{"formula": "SrLaF5", "sg": "C2/c", "xc": "r2SCAN", "volume [Å³/atom]": 15}
{"formula": "Mg2Sc3MnS8", "sg": "R-3m, No. 166", "case": "at 2 GPa", "xc": "PBEsol", "volume [Å³/atom]": 20}
{"formula": "Bi2Ge2O7", "sg": "Fd-3m, No. 227", "case": "uniaxial strain ε = +1.2% along [001]", "xc": "r2SCAN", "volume [Å³/atom]": 12}
{"formula": "Ti3Mo5", "sg": "P4/mmm, No. 123", "xc": "r2SCAN", "volume [Å³/atom]": 16}
{"formula": "davemaoite (calcium metasilicate)", "sg": "Pm-3m, No. 221", "case": "(001)-plane biaxial strain: -2.25%", "xc": "r2SCAN", "volume [Å³/atom]": 9, "expt.": "unstrained CaSiO3 (P-1): volume = 12.18 Å³/atom (diffraction)"}
{"formula": "CuAu-ordered CuGaS2", "sg": "P-4m2", "xc": "SevenNet-0 (machine-learned potential)", "volume [Å³/atom]": 19, "expt.": "CuGaS2 (I-42d): volume = 18.75 Å³/atom (diffraction)"}
{"formula": "Fe5Sn", "sg": "C2/m", "case": "no spin", "xc": "PBEsol", "volume [Å³/atom]": 11}
{"formula": "Ca2ZnSi", "sg": "Fm-3m, No. 225", "xc": "mBEEF", "volume [Å³/atom]": 24}
{"formula": "SrCaSiO4", "sg": "Cmcm", "xc": "rigid-ion Morse (force field)", "remark": "doubtful: it relaxed to a cell whose proportions differ from the given one's by over 8%", "volume [Å³/atom]": 12, "expt.": "SrCaSiO4 (Pna21): volume = 13.21 Å³/atom (diffraction)"}
{"formula": "Tl3WO3F3", "sg": "R3, No. 146", "case": "at 4 GPa", "xc": "HSE06", "volume [Å³/atom]": 17}
{"formula": "C4H5BrN2O", "sg": "P-1", "xc": "r2SCAN+rVV10", "volume [Å³/atom]": 11, "expt.": "volume = 11.53 Å³/atom (293 K, diffraction)"}
{"formula": "NdRh6Ge4", "sg": "P-6m2, No. 187", "xc": "SG4", "volume [Å³/atom]": 15}